DFT results

AgAuSiSSe2 (P21, monoclinic) by SG4 (remark: doubtful: the cells may differ in a second way, such as a distortion that only some of them made, so their differences needn't come from the stated change) → onset of strong absorption (10 per μm) 2.636 eV, reflectance at 589 nm 24.38 %, refractive index at 589 nm 2.949, extinction coefficient at 589 nm 0.071, refractive index at 193 nm 1.703, extinction coefficient at 193 nm 1.641
Ag2InGaO4 (P312) by M06-HF → onset of strong absorption (10 per μm) 11.64 eV, reflectance at 589 nm 6.653 %, refractive index at 589 nm 1.695, extinction coefficient at 589 nm 0.000, refractive index at 193 nm 1.790, extinction coefficient at 193 nm 0.000
C5H3IN2O2 (P1), at 4 GPa by HSE06+D3 → onset of strong absorption (10 per μm) 2.440 eV, reflectance at 589 nm 16.15 %, refractive index at 589 nm 2.344, extinction coefficient at 589 nm 0.012, refractive index at 193 nm 2.002, extinction coefficient at 193 nm 0.496
Sb2S3 (R-3c), at 0.5 GPa by DFT-r2SCAN → onset of strong absorption (10 per μm) 1.887 eV, reflectance at 589 nm 39.51 %, refractive index at 589 nm 4.269, extinction coefficient at 589 nm 0.682, refractive index at 193 nm 1.148, extinction coefficient at 193 nm 1.641; vs observed: Sb2S3 (amorphous) at ambient pressure: refractive index = 2.943 (at 800 nm, ellipsometry)
alpha-SrAl2O4 by DFT-HSE06 → onset of strong absorption (10 per μm) 7.313 eV, reflectance at 589 nm 5.648 %, refractive index at 589 nm 1.623, extinction coefficient at 589 nm 0.000, refractive index at 193 nm 1.856, extinction coefficient at 193 nm 0.009; vs observed: refractive index = 1.649 (at 589 nm, least principal value)
Sc3AlIn2F14 (Imm2, orthorhombic) by DFT-HSE06 → onset of strong absorption (10 per μm) 5.652 eV, reflectance at 589 nm 6.164 %, refractive index at 589 nm 1.661, extinction coefficient at 589 nm 0.000, refractive index at 193 nm 2.200, extinction coefficient at 193 nm 0.709
K2Zr2O5 (C2/m) by DFT-r2SCAN → onset of strong absorption (10 per μm) 5.502 eV, reflectance at 589 nm 8.620 %, refractive index at 589 nm 1.831, extinction coefficient at 589 nm 0.000, refractive index at 193 nm 2.542, extinction coefficient at 193 nm 0.595
SrPbHf2O6 (Pmma, orthorhombic), Pmma ordered phase, 33% dissimilar pairs by DFT-HSE06 → onset of strong absorption (10 per μm) 5.359 eV, reflectance at 589 nm 13.65 %, refractive index at 589 nm 2.172, extinction coefficient at 589 nm 0.000, refractive index at 193 nm 3.035, extinction coefficient at 193 nm 1.282
As4GeS8 (F-43m, cubic), 1.5 GPa by DFT-HSE06 → onset of strong absorption (10 per μm) 2.336 eV, reflectance at 589 nm 34.71 %, refractive index at 589 nm 3.866, extinction coefficient at 589 nm 0.076, refractive index at 193 nm 1.756, extinction coefficient at 193 nm 2.014
CdZnSSe (P63mc, hexagonal) by Hartree-Fock → onset of strong absorption (10 per μm) 8.756 eV, reflectance at 589 nm 8.681 %, refractive index at 589 nm 1.835, extinction coefficient at 589 nm 0.000, refractive index at 193 nm 2.013, extinction coefficient at 193 nm 0.000
Pb3MoO6 (C2/m, monoclinic), biaxially strained by -3% in the (001) plane by DFT-HSE06 → onset of strong absorption (10 per μm) 3.151 eV, reflectance at 589 nm 21.29 %, refractive index at 589 nm 2.713, extinction coefficient at 589 nm 0.001, refractive index at 193 nm 2.043, extinction coefficient at 193 nm 1.417
H4MnO2F2 (C2/m, monoclinic) by HSE12s → onset of strong absorption (10 per μm) 9.491 eV, reflectance at 589 nm 3.241 %, refractive index at 589 nm 1.439, extinction coefficient at 589 nm 0.000, refractive index at 193 nm 1.525, extinction coefficient at 193 nm 0.011
tetragonal BiOBr, biaxially strained by -3% in the (001) plane by GW (G₀W₀@PBE) → onset of strong absorption (10 per μm) 5.007 eV, reflectance at 589 nm 17.20 %, refractive index at 589 nm 2.417, extinction coefficient at 589 nm 0.000, refractive index at 193 nm 3.129, extinction coefficient at 193 nm 1.940; vs observed: BiOBr (layered BiOBr, P4/nmm): refractive index = 2.2 (nanostructure, at 1550 nm, in the basal plane, spectral ellipsometry)
Ca2VO4 (I-42d, tetragonal), spins antiparallel between neighbouring (001) planes by DFT-r2SCAN → onset of strong absorption (10 per μm) 4.281 eV, reflectance at 589 nm 11.13 %, refractive index at 589 nm 1.997, extinction coefficient at 589 nm 0.080, refractive index at 193 nm 2.028, extinction coefficient at 193 nm 0.957
ThTlLiSe3 (Cmcm) by Hartree-Fock → onset of strong absorption (10 per μm) 8.550 eV, reflectance at 589 nm 11.21 %, refractive index at 589 nm 2.007, extinction coefficient at 589 nm 0.000, refractive index at 193 nm 2.344, extinction coefficient at 193 nm 0.000
KRbU2O6 (Fm-3m, cubic), ε = +3% along [111], all other strain components zero by DFT-HSE06 (remark: doubtful: the result may have an error that comes from the set-up or the analysis) → onset of strong absorption (10 per μm) 5.935 eV, reflectance at 589 nm 11.19 %, refractive index at 589 nm 2.006, extinction coefficient at 589 nm 0.000, refractive index at 193 nm 2.815, extinction coefficient at 193 nm 0.593
Cd3Ga3Si2SbO14 (P321, trigonal) by r2SCAN0 → onset of strong absorption (10 per μm) 6.138 eV, reflectance at 589 nm 7.211 %, refractive index at 589 nm 1.734, extinction coefficient at 589 nm 0.000, refractive index at 193 nm 2.005, extinction coefficient at 193 nm 0.199
rhombohedral S, biaxially strained by -1.5% in the (11-20) plane by HSE06+D3 → onset of strong absorption (10 per μm) 4.318 eV, reflectance at 589 nm 14.23 %, refractive index at 589 nm 2.212, extinction coefficient at 589 nm 0.000, refractive index at 193 nm 2.043, extinction coefficient at 193 nm 0.919; vs observed: unstrained S (α, orthorhombic, Fddd): refractive index = 2.0377 (at 589 nm, orthorhombic)
BaTiAs2O8 (P-3, trigonal) by DFT-PBEsol → onset of strong absorption (10 per μm) 3.365 eV, reflectance at 589 nm 13.71 %, refractive index at 589 nm 2.176, extinction coefficient at 589 nm 0.000, refractive index at 193 nm 1.813, extinction coefficient at 193 nm 0.939
Cs2NaSbF6 (Fm-3m, cubic) by PBE0 → onset of strong absorption (10 per μm) 6.330 eV, reflectance at 589 nm 5.191 %, refractive index at 589 nm 1.590, extinction coefficient at 589 nm 0.000, refractive index at 193 nm 2.605, extinction coefficient at 193 nm 0.386
Zr2Pd2InP (I-42d, tetragonal) by WC → onset of strong absorption (10 per μm) 1.201 eV, reflectance at 589 nm 52.70 %, refractive index at 589 nm 4.764, extinction coefficient at 589 nm 2.658, refractive index at 193 nm 1.720, extinction coefficient at 193 nm 2.768
Ge2PN3 (P21) by DD-RSH-CAM → onset of strong absorption (10 per μm) 2.739 eV, reflectance at 589 nm 27.54 %, refractive index at 589 nm 3.208, extinction coefficient at 589 nm 0.000, refractive index at 193 nm 2.462, extinction coefficient at 193 nm 1.753
K6OSe2 (P-3m1) by LAK → onset of strong absorption (10 per μm) 3.072 eV, reflectance at 589 nm 12.43 %, refractive index at 589 nm 2.088, extinction coefficient at 589 nm 0.026, refractive index at 193 nm 1.447, extinction coefficient at 193 nm 1.550
SrCrO4 (Pnma, orthorhombic) by r2SCANh → onset of strong absorption (10 per μm) 3.759 eV, reflectance at 589 nm 14.31 %, refractive index at 589 nm 2.217, extinction coefficient at 589 nm 0.000, refractive index at 193 nm 2.051, extinction coefficient at 193 nm 1.166; vs observed: SrCrO4 (P21/c): refractive index = 2.01
KMgBiCl6 (P312, trigonal), 3 GPa by DFT-r2SCAN → onset of strong absorption (10 per μm) 4.517 eV, reflectance at 589 nm 10.62 %, refractive index at 589 nm 1.966, extinction coefficient at 589 nm 0.000, refractive index at 193 nm 1.385, extinction coefficient at 193 nm 1.468
MgLi2SiTe4 (I-42m, tetragonal) by DFT-HSE06 → onset of strong absorption (10 per μm) 3.082 eV, reflectance at 589 nm 19.25 %, refractive index at 589 nm 2.563, extinction coefficient at 589 nm 0.000, refractive index at 193 nm 2.541, extinction coefficient at 193 nm 2.037
BeZn2Te3 (Cmc21, orthorhombic) by DFT-HSE06 → onset of strong absorption (10 per μm) 3.650 eV, reflectance at 589 nm 23.10 %, refractive index at 589 nm 2.851, extinction coefficient at 589 nm 0.000, refractive index at 193 nm 2.169, extinction coefficient at 193 nm 2.886
PbSnO3 (R-3, rhombohedral) by DFT-HSE06 → onset of strong absorption (10 per μm) 4.225 eV, reflectance at 589 nm 13.19 %, refractive index at 589 nm 2.141, extinction coefficient at 589 nm 0.000, refractive index at 193 nm 2.002, extinction coefficient at 193 nm 1.232
Ga7P2As3Sb2 (Cm, monoclinic), 0.5 GPa by DFT-PBEsol → onset of strong absorption (10 per μm) 1.741 eV, reflectance at 589 nm 43.28 %, refractive index at 589 nm 4.385, extinction coefficient at 589 nm 1.387, refractive index at 193 nm 0.971, extinction coefficient at 193 nm 2.548
In2AlBP4 (Amm2, orthorhombic) by DFT-HSE06 → onset of strong absorption (10 per μm) 2.705 eV, reflectance at 589 nm 29.72 %, refractive index at 589 nm 3.380, extinction coefficient at 589 nm 0.225, refractive index at 193 nm 1.985, extinction coefficient at 193 nm 3.005
cubic Si3N4 by DFT-HSE06 → onset of strong absorption (10 per μm) 7.332 eV, reflectance at 589 nm 13.10 %, refractive index at 589 nm 2.134, extinction coefficient at 589 nm 0.000, refractive index at 193 nm 2.492, extinction coefficient at 193 nm 0.032; vs observed: Si3N4 (amorphous): refractive index = 2.02 (at 633 nm)
monoclinic Cu2GeS3 (Cc) by HSE12s → onset of strong absorption (10 per μm) 1.937 eV, reflectance at 589 nm 32.26 %, refractive index at 589 nm 3.488, extinction coefficient at 589 nm 0.674, refractive index at 193 nm 2.508, extinction coefficient at 193 nm 1.484